DFT results

At the r2SCAN meta-GGA level, CaLiPb (P-6m2, #187) shows an a-axis resistivity at 300 K of 54 μΩ cm and a resistivity ρc at T = 300 K of 52 μΩ cm.
According to r2SCAN meta-GGA, titanium diarsenide (Pnnm, #58) has an a-axis resistivity at 300 K of 190 μΩ cm, a ρb(300 K) of 55 μΩ cm and a resistivity ρc at T = 300 K of 85 μΩ cm.
According to r2SCAN meta-GGA, Al9BaNi2 (P6/mmm, #191) has an a-axis resistivity at 300 K of 30 μΩ cm and a resistivity ρc at T = 300 K of 20 μΩ cm.
According to r2SCAN meta-GGA, scandium monosulphide (P63/mmc, #194) has an a-axis resistivity at 300 K of 37 μΩ cm and a resistivity ρc at T = 300 K of 110 μΩ cm. As measured, ScS (Fm-3m) has a resistivity of 20 μΩ cm (300 K).
According to PBEsol + SOC, MnP-type zirconium monotelluride has an a-axis resistivity at 300 K of 84 μΩ cm, a ρb(300 K) of 59 μΩ cm and a resistivity ρc at T = 300 K of 82 μΩ cm.
According to r2SCAN meta-GGA, YAuSn (P63mc) has an a-axis resistivity at 300 K of 38 μΩ cm and a resistivity ρc at T = 300 K of 120 μΩ cm.
According to r2SCAN meta-GGA, AsSc2Se (P63/mmc, #194) has an a-axis resistivity at 300 K of 20 μΩ cm and a resistivity ρc at T = 300 K of 77 μΩ cm.
At the DFT (PBEsol) level, Ba4Nb14O23 (Cmmm, #65) shows an a-axis resistivity at 300 K of 240 μΩ cm, a ρb(300 K) of 130 μΩ cm and a resistivity ρc at T = 300 K of 33 μΩ cm.